DFT results

Sr2ZrTiO6 in No. 225 by PBEsol => polycrystalline transverse sound velocity 4.359 km/s, Θ_D (elastic) 614.8 K
WTaCo6 in No. 187, at a pressure of 20 GPa by LAK => DOS within ~0.2 eV of E_F 0.805 states/eV per atom
Si2CGe in No. 8, biaxially strained by +2.4% in the (010) plane by GFN1-xTB (tight binding) => calculated E_g 0.00 eV
TiCrSb in P-62m by rev-vdW-DF2 (remark: doubtful: it includes the strain energy of another functional's geometry) => ΔE_f -0.08 eV per atom
In8Te2Se5S, 2D sheet by HSE06@PBE => E_vac − E_VBM 6.21 eV
hexagonal diamond Si, biaxially strained by -0.75% in the (0001) plane by MACE-MPA-0 (machine-learned potential) => lowest q = 0 optical phonon frequency ν_opt (minus sign if imaginary) 134.8 cm⁻¹
ordered Sc0.5In0.5N in No. 166, +3% [1-100] uniaxial strain by PBE => effective mass of electrons 0.21 mₑ
ordered Ga0.5Al0.5As in No. 115 by AM05 => atomic volume 23.2 A^3/atom
Mg6Zn2CN in P4/mmm, -1.6% biaxial strain in the (100) plane by r2SCAN => DOS within ~0.2 eV of E_F 0.317 states/eV per atom
Si3CGe2 in Imm2, +2% uniaxial strain along [010], other dimensions held by PBE => average nearest-neighbor distance 2.106 Å, min. Ge–1NN distance 2.380 Å, longest center-to-vertex distance in the Ge coordination polyhedron 2.444 Å
Pb2CaTa3O9 in No. 123 by PBEsol => density 9.714 g/cm³, average nearest-neighbor distance 2.160 Å, lattice constant a 4.020 Å, c 12.07 Å, mean bond length between the Pb site and its 12 nearest neighbours 2.878 Å
ordered Ta0.5Nb0.5N in No. 25 by AM05 => calculated E_g 0.00 eV
Hf3Ta2S6Se4 in No. 156, biaxially strained by +1.2% in the (0001) plane by PBE+D3(BJ) => atomic volume 21.7 A^3/atom
γ-MoNi3 by LDA => atomic volume 11.2 A^3/atom; vs measured: volume = 11.90 Å³/atom (diffraction)
Mn2PtZn in P4mm by MACE-MPA-0 (machine-learned potential) (remark: not the ground state; doubtful: it relaxed to a cell whose proportions differ from the given one's by over 8%) => polycrystalline shear modulus in the Voigt-Reuss-Hill approximation 42.32 GPa, Young's modulus (Voigt–Reuss–Hill average) 112.8 GPa, elastic stiffness coefficient c11 133.6 GPa, elastic stiffness coefficient c12 98.19 GPa, elastic stiffness coefficient c13 108.8 GPa, elastic stiffness coefficient c33 117.2 GPa
RbFePBr in Cc, +1% uniaxial strain along [001] by LDA (remark: doubtful) => DOS within ~0.2 eV of E_F 0.645 states/eV per atom